crystal & symmetry & system & method & remark & result & observed \\
\hline
ordered W0.5Mo0.5N & #194 & B_{i}^{0} defect, 32-atom cell, from the pure elements & DFT (PBEsol) & - & E_form 4.2 eV & - \\
ordered AlSe0.5S0.5 & - & Br_{Se} defect in a sheet, 1 in 9 & hybrid DFT (HSE06) & - & computed maximum gap around the Fermi energy 2.214 eV; computed energy of the lowest unoccupied state relative to the highest occupied state 0.290 eV; maximum spin magnetic moment on a single atom 0.008 μ_B & - \\
Sc2InN3 & Immm & neutral In vacancy, 30-atom cell & DFT (PBEsol) & - & average displacement of first-nearest-neighbor atoms away from the defect site 0.092 Å; displacement d_max of the most displaced host atom 0.123 Å & - \\
MoAl5 & P6322 & (10-10) surface, 8.5 Å film & DFT (PBEsol) & - & mean nearest-neighbour (NN) spacing 2.661 Å; z_max − z_min of the slab's atomic positions 7.090 Å; shortest interatomic distance 2.592 Å & - \\
ordered SnS1.5Te0.5 & #156 & S_{Sn}^{0} defect (next to 6 S), 24-atom cell, from the pure elements & DFT-LDA & doubtful: it includes the strain energy of another functional's geometry & E_form 2.7 eV & - \\
y-YPS & - & - & DFT (r2SCAN) & - & lattice parameter along the a axis 5.038 Å; b 8.075 Å; unit-cell edge length c 7.342 Å & a = 5.036, b = 8.065, c = 7.327 Å (single crystal, single-crystal X-ray diffraction, on the paper's own axes) \\
Ba3 O9 Sn1 Ti2 & #35 & V_{O}^{0} defect (next to 1 Sn and 1 Ti), 30-atom cell & HSEsol & - & computed maximum gap around the Fermi energy 2.685 eV; computed energy of the lowest unoccupied state relative to the highest occupied state 2.685 eV & - \\
Ge3 Se3 Sn1 Te1 & #6 & - & hybrid DFT (HSE06) & - & computed energy band gap 1.0 eV & - \\
Co1 Cu1 Ge1 Si1 (010) & #31 & 5.6 Å film & DFT (PBE) & - & surface energy σ 1.4 J/m^2 & - \\
Ge1 Te1 Zr1 (100) & #129 & 9.6 Å film & DFT (PBE) & - & surface energy σ 1.1 J/m^2 & - \\
Co1 Fe1 Mn1 Pt1 & #99 & - & MACE-MPA-0 (machine-learned potential) & doubtful: it relaxed to a cell whose proportions differ from the given one's by over 8% & volume per atom 13 Å3/atom & - \\
GeSiO4 & P-421m & (100) surface, 8.7 Å film & DFT (PBEsol) & doubtful: it includes the strain energy of another functional's geometry & surface energy σ 1.2 J/m^2 & - \\